First-principles data

LDA run on MnS2 in R-3m (remark: without LO-TO splitting) finished: highest zone-center phonon = 363 cm-1 [lab value: MnS2 (pyrite, Pa-3): highest zone-centre phonon = 480 cm⁻¹ (powder, Raman scattering in diamond anvil cell)]
EAM (force field) run on Ti2Ag in I4/mmm, -0.5% uniaxial strain along [001] (remark: without LO-TO splitting) finished: highest zone-center phonon = 243 cm-1
r2SCAN run on ordered In0.4Ga0.6As0.4Sb0.6 in R3m finished: theoretical band gap = 0.0 eV
PET-OMat-S (machine-learned potential) run on RuIrCu in P4/nmm finished: lowest optical phonon at the zone centre (negative if imaginary) = 74.75 cm⁻¹
PBEsol run on NiAs-type AlP in P63/mmc (remark: without LO-TO splitting) finished: highest zone-center phonon = 432 cm-1
HSE06 run on Cr3Si-type V3Pt, biaxially strained by +2.4% in the (001) plane finished: theoretical band gap = 0.0 eV [lab value: unstrained V3Pt (A15, Pm-3n): band gap = 0 eV (a metal, no gap)]
SG4 run on CaCdOSe in P63mc finished: theoretical band gap = 1.1 eV
r2SCAN run on Li2TlGaTe4 in I-4, uniaxial strain ∥ [001]: -1% finished: energy relative to the unstrained cell = 0.202 meV/atom, uniaxial stress, positive in tension = -0.197 GPa
PET-OMat-S (machine-learned potential) run on ordered Ba2Sn0.5Si0.5S4 in Pm finished: formation energy = -1.5 eV/atom
vdW-DF-cx run on Mg6RhIn2 in P-62m finished: formation energy = -0.2 eV/atom
r2SCAN run on NaLuO2 in P6_3/mmc, uniaxial strain ∥ [1-100]: +1% finished: volume = 13 Å³/atom
r2SCAN run on TiNbSiGe in Pmm2 finished: volume = 16 Å³/atom
HSE06 run on SrNiGe2 in R-3m (remark: doubtful: it includes the strain energy of another functional's geometry) finished: formation energy = -0.5 eV/atom
rev-vdW-DF2 run on Ti2MoC in C2/m finished: formation energy = -0.5 eV/atom
r2SCAN run on Ba2CaTe3 in P-3m1 finished: volume = 40 Å³/atom
r2SCAN run on LaCu2GaGe in I4mm finished: resistivity at 300 K = 14 μΩ cm
r²SCAN+rVV10 run on GeSe2 in P6_3mc, biaxially strained by -1.5% in the (0001) plane finished: lattice constant a = 3.543 Å, lattice constant c = 12.40 Å, density = 5.680 g/cm³, mean distance to the nearest neighbour = 2.540 Å, shortest distance from Se to its first shell of neighbours = 2.539 Å, longest distance from Se to its first shell of neighbours = 2.541 Å [lab value: unstrained GeSe2 (amorphous): density = 4.22 g/cm³]
r2SCAN run on SiO2 in P2_1/c, biaxially strained by +1.5% in the (100) plane finished: lattice constant b = 5.074 Å, lattice constant c = 10.18 Å, density = 2.212 g/cm³, mean distance to the nearest neighbour = 1.612 Å, shortest distance from O to its first shell of neighbours = 1.611 Å, longest distance from O to its first shell of neighbours = 1.614 Å [lab value: unstrained SiO2 (γ-tridymite (orthorhombic)): density = 2.26 g/cm³ (293 K)]
HSE06 run on BaMg2N2 in P-3m1 finished: theoretical band gap = 1.9 eV
PBEsol+DMFT run on Ni2PtFe in P4/mmm finished: theoretical band gap = 0.0 eV
r²SCAN+D3(BJ) run on HfPt3S8 in P-3m1, biaxially strained by +1.5% in the (0001) plane finished: lattice constant a = 3.620 Å, lattice constant c = 20.78 Å, density = 7.184 g/cm³, mean distance to the nearest neighbour = 2.436 Å, shortest distance from Pt to its first shell of neighbours = 2.400 Å, longest distance from Pt to its first shell of neighbours = 2.406 Å
optB86b-vdW run on BeS in P-3m1 (remark: without LO-TO splitting) finished: highest zone-center phonon = 584 cm-1
optB86b-vdW run on tetragonal PtS, biaxially strained by -2.4% in the (110) plane (remark: without LO-TO splitting) finished: highest zone-center phonon = 479 cm-1
rVV10 run on Cu2WBr6 in R-3 (remark: doubtful) finished: lattice constant c = 18.45 Å, mean distance from the W site to its 6 nearest neighbours = 2.582 Å
SCAN run on L10 FePt, at a pressure of 3 GPa finished: volume = 13 Å³/atom [lab value: FePt (P4/mmm) at ambient pressure: volume = 13.80 Å³/atom (diffraction)]
HSE06 run on InAlN2 in P3m1, at 5 GPa finished: theoretical smallest direct gap = 2.265 eV [lab value: Al0.5In0.5N (alloy, wurtzite, P63mc): optical gap = 2.56 eV (film, sputtered on sapphire, degenerate n-type 10^20-10^21 cm-3, Burstein-Moss shifted)]
optB88-vdW run on AuGaTe2 in P1 finished: theoretical band gap = 0.3 eV
PBEsol run on Ta2CrIr in P4/mmm (remark: without LO-TO splitting) finished: highest zone-center phonon = 272 cm-1
HSE06 run on ZnO in F-43m, uniaxial strain ∥ [110]: -1.6% finished: density = 5.692 g/cm³, mean distance to the nearest neighbour = 1.975 Å, shortest distance from O to its first shell of neighbours = 1.975 Å, longest distance from O to its first shell of neighbours = 1.977 Å, mean transverse strain = 0.554 % [lab value: unstrained ZnO (zincite, P63mc): density = 5.6 g/cm³]
PBEsol run on Li2CaMgBr5Cl in P1 finished: static dielectric constant = 9
r2SCAN run on Hg2Zn3S4Se in R3m finished: formation energy = -0.6 eV/atom
r²SCAN+rVV10 run on rhombohedral LiNbO3 in R3c, biaxially strained by -1% in the (0001) plane finished: energy relative to the unstrained cell = 1.578 meV/atom, mean in-plane stress, positive in tension = -2.458 GPa